Crystal	Symmetry	System	Method	Remark	Highest-frequency Γ mode without LO–TO splitting [cm^-1]	measured
indium nitride	-	+3% biaxial strain in the (0001) plane	vdW-DF-cx	without LO-TO splitting	514	InN (F-43m): highest zone-centre phonon = 457 cm⁻¹ (film, Raman scattering)
InGaSb2	Cm	-	PET-OMAD-S (machine-learned potential)	without LO-TO splitting	205	-
akimotoite (MgSiO3)	R-3	+3% biaxial strain in the (0001) plane	rigid-ion Morse (force field)	without LO-TO splitting	889	unstrained MgSiO3 (R-3): highest zone-centre phonon = 802 cm⁻¹ (powder, 293 K, Raman spectroscopy)
B3NP2	Imm2	-	DFT-PBEsol	without LO-TO splitting	973	-
gallium arsenide	-	-	RPBE+D3	without LO-TO splitting	257	highest zone-centre phonon = 268.2 cm⁻¹ (far-infrared ellipsometry)
sodium germanate	Cmc21	on the lattice of Na2SiO3	DFT-PBEsol	without LO-TO splitting	811	-
YCl	P-3m1	-	r2SCAN+D3(BJ)	without LO-TO splitting	280	-
MgPb	Pmma	+3% biaxial strain in the (001) plane	EAM (force field)	doubtful: it relaxed to a cell whose proportions differ from the given one's by over 8%; without LO-TO splitting	186	-